Calculated properties

CaSc2Sn2 [P4mm], at 4 GPa | PBEsol | relative change in volume ΔV/V0 -10.54 %
hafnium zirconate [Pmmn], -0.8% uniaxial strain parallel to [100] | PBEsol | cell volume per atom 10.9 Å³ per atom
Fe2Co2PtNi [P4mm], +1.2% biaxial strain in the (001) plane | PBE | unit-cell parameter a 2.903 Å | lattice parameter c 8.690 Å | volumetric mass density 10.96 g/cm³ | average nearest-neighbor distance 2.463 Å | distance from nickel to the closest atom in its first coordination shell 2.404 Å | maximum distance from Ni to its first-shell neighbors 2.903 Å
GdNiAl3 [I4mm] | MACE-MPA-0 (machine-learned potential) | C44 54.88 GPa | Poisson's ratio (Voigt–Reuss–Hill average) 0.252 | longitudinal sound speed in the polycrystalline material 5.273 km/s | S-wave velocity of the polycrystalline material 3.037 km/s | Debye temperature from elastic wave velocities 381.9 K
Ga3AlAs4 [P-4m2] | r²SCAN | computed Eg^dir 1.288 eV [measured: Ga0.75Al0.25As (alloy, F-43m): band gap 1.81 eV (film, 300 K, direct, reflectivity)]
Li4CTe6O [P-62m] | PBEsol+D3 | computed bandgap 0.00 eV
Cs6OCl4 [R-3c], (0001)-plane biaxial strain: -2% | PBE | unit-cell parameter a 13.31 Å | lattice parameter c 17.14 Å | volumetric mass density 3.620 g/cm³ | average nearest-neighbor distance 3.110 Å | distance from chlorine to the closest atom in its first coordination shell 3.483 Å | maximum distance from Cl to its first-shell neighbors 3.852 Å [measured: unstrained Cs6OCl4 (R-3c): a = 13.247, c = 16.58 Å (diffraction)]
InGaBAs3 [P3m1] | PBE | E_form 0.07 eV/atom
CuSnO2 [Pmm2] | rev-vdW-DF2 | net magnetization 0.07 μ_B/atom
vacancy-ordered double perovskite cesium chlorostannate | PBE | electron effective mass 0.68 m₀
CrPS4, sheet | rSCAN | net magnetization 0.50 μ_B/atom
PdCo3 [R-3m] | PBE | net magnetization 1.35 μ_B/atom
CdSnN2 [R3m] | PBEsol | computed bandgap 0.00 eV
SnSiO4 [I-4] | PBEsol | min. optical phonon freq. at Γ (imag. as negative) 118.0 cm-1
Mg2ZnO3 [P-3m1], +2% equibiaxial strain in (0001), other strain components zero | PBEsol | average nearest-neighbor distance 2.048 Å | distance from oxygen to the closest atom in its first coordination shell 2.048 Å | maximum distance from O to its first-shell neighbors 2.164 Å
lutetium orthoaluminate [R-3c] | PBE+D3(BJ) | computed Eg^dir 4.998 eV
GaAlNSb [R3m] | PET-OMat-S (machine-learned potential) | cell volume per atom 18.4 Å³ per atom
InAlNSb [P3m1] | PET-MAD-S 1.6 (machine-learned potential) (remark: without LO-TO splitting) | top zone-centre optical mode 678 cm-1
NaLiH2 [P4/mmm] | PBEsol (remark: doubtful) | min. optical phonon freq. at Γ (imag. as negative) 150.2 cm-1
ZnTiI6 [R-3] | PBEsol0 | computed bandgap 1.70 eV
InGa2AlO6 [R3] | PBEsol | E_form -2.15 eV/atom
Ba2LaNbO6 [C2/m], +2% biaxial strain in the (100) plane, other dimensions held | PBE | energy difference ΔE with respect to the unstrained lattice 10.92 meV atom⁻¹ | average in-plane stress (tensile positive) 5.300 GPa
SiGe [P63/mmc] | r²SCAN (remark: doubtful) | N(E) within ~0.2 eV of EF 0.320 states/eV per atom
IrAgCu2 [P2/m], with the lattice vectors of NiAgCu2 | PBE | average nearest-neighbor distance 2.635 Å | average of the 12 shortest interatomic distances from the Ir site 2.652 Å